PET-MAD-S 1.6 (machine-learned potential) run on rhombohedral Sn2Pb3CGe4 (space group R3m) finished: bulk modulus B = 53 GPa
PW91 run on rock-salt GeS finished: volume = 20.1 Å^3/atom; vs lab value: GeS (Pnma): volume 20.54 Å³/atom (diffraction)
PBEsol run on tetragonal ordered Zn0.5Cd0.5Te (space group I-42d) finished: mass density = 5.803 g/cm³, mean distance to the closest neighbouring atom = 2.679 Å, lattice parameter a = 6.300 Å, unit-cell edge length c = 12.49 Å, shortest interatomic distance involving Cd = 2.809 Å
PBE run on scheelite-type CaWO4 finished: m_e* = 3.13 mₑ
SevenNet-l3i5 (machine-learned potential) run on Ti3InN4 (space group Pm-3m) (remark: without LO-TO splitting) finished: maximum zone-center phonon frequency (no LO-TO splitting) = 600 cm-1
PBEsol run on rhombohedral Sn3Si4Ge7 (space group R3m), R3m ordering, 29% unlike pairs finished: lattice parameter a = 4.088 Å, unit-cell edge length c = 70.31 Å, mass density = 4.781 g/cm³, mean distance to the closest neighbouring atom = 2.456 Å
r2SCAN run on CaSn3Se2S2 (space group P4/mmm), -1% biaxial strain in the (001) plane finished: E_strained − E_unstrained = 2.391 meV atom⁻¹, mean in-plane normal stress in the tension-positive convention = -1.539 GPa
TPSS run on hexagonal MnTe (space group P63/mmc), ε_biax = +3.6% in the (0001) plane finished: net magnetic moment μ = 0.00 μB per atom